First-principles data

- Sn2TiS4Se2 in C2/m, No. 12: hybrid DFT (HSE06) theoretical band gap 0.70 eV
- HgCd6Se7 in R3m, No. 160: DFT (PBEsol) (remark: doubtful: the gap is so narrow that the bands may be crossed or inverted) theoretical band gap 0.09 eV
- YbSb2O4I in P4/mmm, No. 123: hybrid DFT (HSE06) (remark: 4f levels left out) theoretical band gap 0.00 eV
- PbSn3Au2Sr3 in P1, No. 1, Cm chemical order, 33% hetero-pairs: DFT (PBEsol) theoretical band gap 0.00 eV
- Ni5Co in P4/mmm, No. 123, (001) plane strained biaxially by +0.5%: optB86b-vdW theoretical band gap 0.00 eV
- PtRu in Pm-3m, No. 221: optB88-vdW theoretical band gap 0.00 eV
- Bi4STe5 in Cm, No. 8, +0.75% shear, axes [010] and [001]: rev-vdW-DF2 theoretical band gap 0.31 eV
- MgCePt2P2 in P-3m1: N12-SX theoretical band gap 0.00 eV
- C7H3F2P in P2_1/m, No. 11: DFT (LDA) theoretical band gap 2.55 eV
- GaHf4V3 in Pmmm, No. 47: HISS theoretical band gap 0.00 eV
- CrB2 in R-3m, No. 166, (10-10) plane strained biaxially by +1.2%: PBEsol+DMFT theoretical band gap 0.00 eV; vs experimental value: unstrained CrB2 (P6/mmm): band gap = 0 eV (a metal, no gap)
- AlIn3P3As in P3m1, No. 156, (0001) plane strained biaxially by -0.75%: hybrid DFT (HSE06) theoretical band gap 1.40 eV
- PdCoTi6 in I4/mmm, No. 139: r2SCAN-L theoretical band gap 0.00 eV
- In3B2Sb5 in C2/m, No. 12: DFT (PBEsol) theoretical band gap 0.00 eV
- B20 PtAl in P213, +1% uniaxial strain along [110]: DFT (LDA) theoretical band gap 0.00 eV; vs experimental value: unstrained PtAl (cubic chiral B20 (FeSi type), P213): band gap = 0 eV (metallic, no gap)
- C6H9N3S2 in P2_1, No. 4: HSE06+D3 theoretical band gap 2.86 eV
- BaPbIn4O8 in Pm: DFT (LDA) theoretical band gap 2.04 eV
- InPd in Pm-3m, No. 221, (111) plane strained biaxially by +3%: vdW-DF-cx theoretical band gap 0.00 eV; vs experimental value: unstrained InPd (B2, Pm-3m): band gap = 0 eV (a metal, no gap)
- Al6CuNiPt2 in P3m1, No. 156, with the lattice vectors of Pt2NiAgAl6: vdW-DF2 theoretical band gap 0.00 eV
- SnMg4Te5 in Imm2, No. 44: DFT (PBEsol) theoretical band gap 1.17 eV
- SO3 in P-421c: TPSSh theoretical band gap 6.97 eV
- Sc5PdGa4 in P4/mmm: WC theoretical band gap 0.00 eV
- moganite (SiO2), +1.5% shear, axes [010] and [001]: hybrid DFT (HSE06) theoretical band gap 7.78 eV; vs experimental value: unstrained SiO2 (phase not stated): band gap = 9.0 eV (indirect)
- Zn2MgCaSe4 in Imm2, No. 44: DFT (PBEsol) (remark: doubtful: a label or description may not fit the structure that was computed) theoretical band gap 1.60 eV